Q: What does LDA give for h-boron nitride (P6$_{3}$/mmc) (biaxial ε$_{∥}$ = +2%, (0001) plane)?
A: The E(ε) − E(0) is 23.29 meV atom⁻¹ and the avg. in-plane stress (+ = tension) is 20.81 GPa.

Task: estimate the r2SCAN result for GaAl3N4 (P-43m).
Answer: V/N 11 Å³/atom

Task: estimate the GFN1-xTB (tight binding) result for SnSi$_{3}$CGe$_{3}$ (Cm) (uniaxially strained by +2% along [100]).
Answer: E(ε) − E(0) 2.711 meV atom⁻¹ and axial stress under uniaxial loading (tensile positive) 2.140 GPa

Task: estimate the HSE06@PBE result for FeSi-type OsSi (P213).
Answer: calculated energy gap 1.0 eV
When it is measured, the band gap is 0.34 eV (direct).

Q: What does PBEsol give for MnS (manganese monosulfide) (P6$_{3}$/mmc)?
A: The crystallographic density D$_{x}$ is 5.347 g/cm3, the average distance from each atom to its closest neighbor is 2.383 Å, the length of lattice vector a is 3.310 Å, the lattice parameter c is 5.693 Å and the average of the 6 shortest interatomic distances from the S site is 2.383 Å.
When MnS (Fm-3m) is measured, the density is 4.02 g/cm³.

Task: estimate the PBEsol result for InSc$_{3}$O$_{6}$ (R3) (biaxial ε$_{∥}$ = -2%, (0001) plane).
Answer: V/N 12 Å³/atom

Q: What does PBE give for SnHf$_{5}$N$_{8}$ (R$\bar{3}$m) (biaxial ε$_{∥}$ = -3%, (0001) plane)?
A: The calculated energy gap is 1.2 eV.

Task: estimate the GW (G0W0 from PBEsol) result for Mg$_{2}$SiGeO$_{6}$ (R3).
Answer: calculated minimum direct band gap 6.967 eV

Q: What does PBEsol give for PbHf$_{2}$SiO$_{8}$ (Imm2)?
A: The formation energy from the elements is -2.6 eV per atom.

Q: What does PBE give for Hf$_{3}$ZrTiN$_{5}$ (Imm2) (sheared by +6.75% between the [010] and [100] axes)?
A: The average distance from each atom to its closest neighbor is 2.228 Å, the smallest first-neighbour distance of titanium is 2.188 Å and the longest center-to-vertex distance in the Ti coordination polyhedron is 2.253 Å.

Q: What does PBEsol give for Pb3In5 (C222)?
A: The calculated energy gap is 0.0 eV.

Q: What does GFN1-xTB (tight binding) give for wurtzite indium(III) phosphide (P6$_{3}$mc)?
A: The VRH shear modulus G is 25.25 GPa, the Young's modulus (Voigt–Reuss–Hill average) is 67.38 GPa, the single-crystal elastic constant C11 is 102.7 GPa, the single-crystal elastic constant C12 is 52.76 GPa, the single-crystal elastic constant C13 is 43.20 GPa and the single-crystal elastic constant C33 is 126.7 GPa.
As measured, InP (F-43m) has a shear modulus of 34.3 GPa (isotropic average of measured elastic constants) and a Young's modulus of 89 GPa.

Task: estimate the RPBE result for InAsAlN$_{3}$ (P2$_{1}$) (remark: doubtful).
Answer: average electron effective mass 0.61 m_e

Task: estimate the PBE result for Co$_{7}$GeSi (P3m1) (at p = 6 GPa).
Answer: density of states within about 0.2 eV of the Fermi energy 1.090 states/eV per atom, spin polarisation in the vicinity of the Fermi level -58.81 % and largest on-site spin moment 1.515 μ_B

Q: What does PBE give for AgCuSn$_{2}$ (Pnnm) (remark: doubtful: it includes the strain energy of another functional's geometry)?
A: The formation energy from the elements is 0.0 eV per atom.

Task: estimate the optB88-vdW result for Ba$_{2}$HgCuO$_{4}$ (P4/mmm) (under biaxial strain of +2.4% in the (100) plane, other dimensions fixed).
Answer: density of states within about 0.2 eV of the Fermi energy 0.091 states/eV per atom

Q: What does PET-OMAD-S+D3(BJ) (machine-learned potential) give for InGaN$_{2}$ (P3m1)?
A: The V/N is 13 Å³/atom.

Q: What does PET-OMAD-S (machine-learned potential) give for Ge$_{3}$Si (R3m) (under biaxial strain of -3% in the (10$\bar{1}$0) plane, other dimensions fixed)?
A: The lowest optical phonon frequency at Γ (imaginary shown as negative) is 55.64 1/cm.

Task: estimate the HSE06@PBE result for a nanosheet of SnO (stannous oxide).
Answer: calculated energy gap 3.3 eV

Task: estimate the r2SCAN result for InAlO$_{3}$ (P6$_{3}$/mmc) (biaxial ε$_{∥}$ = -1%, (10$\bar{1}$0) plane) (remark: without LO-TO splitting).
Answer: ω$_{max}$(Γ) 807 1/cm

Task: estimate the r2SCAN result for AuCu3-type LaPb$_{3}$ (biaxial ε$_{∥}$ = -2%, (001) plane).
Answer: crystallographic density D$_{x}$ 10.54 g/cm3, average distance from each atom to its closest neighbor 3.429 Å, smallest first-neighbour distance of lanthanum 3.429 Å, longest center-to-vertex distance in the La coordination polyhedron 3.516 Å and lattice strain Δd/d$_{0}$ of the (001) planes 2.881 %

Q: What does PBE give for Ag$_{2}$Cu$_{3}$NiSn$_{2}$ (Pm) (biaxial ε$_{∥}$ = -1.5%, (100) plane)?
A: The V/N is 16 Å³/atom.

Q: What does r2SCAN give for CaSrTi$_{2}$O$_{6}$ (Amm2)?
A: The V/N is 12 Å³/atom.

Q: What does r2SCAN give for Ta$_{2}$HfW$_{2}$C$_{5}$ (C2/m)?
A: The average of the 6 shortest interatomic distances from the Hf site is 2.255 Å.